Simulation summary

crystal	space group	theory	remark	result	experiment
forsterite (Mg$_{2}$SiO$_{4}$)	Pnma, No. 62	GGA-PBEsol	-	lattice constant a 10.213 Å; lattice constant b 5.990 Å; lattice constant c 4.765 Å	a = 10.193, b = 5.977, c = 4.752 Å (296 K, diffraction, on the paper's own axes)
rock-salt YS	Fm$\bar{3}$m, No. 225	SCAN	-	lattice constant a 5.524 Å	a = 5.5 Å (NaCl structure)
monoclinic Na$_{2}$CdGe$_{2}$S$_{6}$	Cc, No. 9	MS2	-	formation energy -0.77 eV per atom	-
YbVO4	I41/amd	optB86b-vdW	-	formation energy -2.89 eV per atom	-
orthorhombic La$_{4}$FeSb$_{2}$Se$_{10}$	Pbcm, No. 57	r2SCAN+D4	-	formation energy -1.51 eV per atom	-
spinel CdFe$_{2}$O$_{4}$	-	vdW-DF2	-	spin moment of Fe 3.61 μB	-
hexagonal Mn$_{3}$Sn	P6$_{3}$/mmc, No. 194	rev-vdW-DF2	-	volume 13.9 Å³ per atom	volume 15.77 Å³/atom (diffraction)
1T-VSe2	P-3m1	optB86b-vdW	-	lattice constant a 3.332 Å; lattice constant c 6.160 Å	a = 3.359, c = 6.108 Å (octahedral coordination)
vacancy-ordered double perovskite Cs$_{2}$TeBr$_{6}$	-	r2SCAN-L	-	lattice constant a 11.015 Å	a = 10.919 Å (cubic)
X2-Y$_{2}$SiO$_{5}$	C2/c, No. 15	HSE06+D3	of the electrons alone, at long wavelengths	refractive index 1.78; birefringence 0.0241	refractive index 1.8 (at 420 nm, at emission peak wavelength)
LiBH4	Pnma	vdW-DF2	-	volume 8.7 Å³ per atom	-
monoclinic CuHg(SeO$_{3}$)$_{2}$	P2$_{1}$/c, No. 14	optB88-vdW	-	formation energy -0.76 eV per atom	-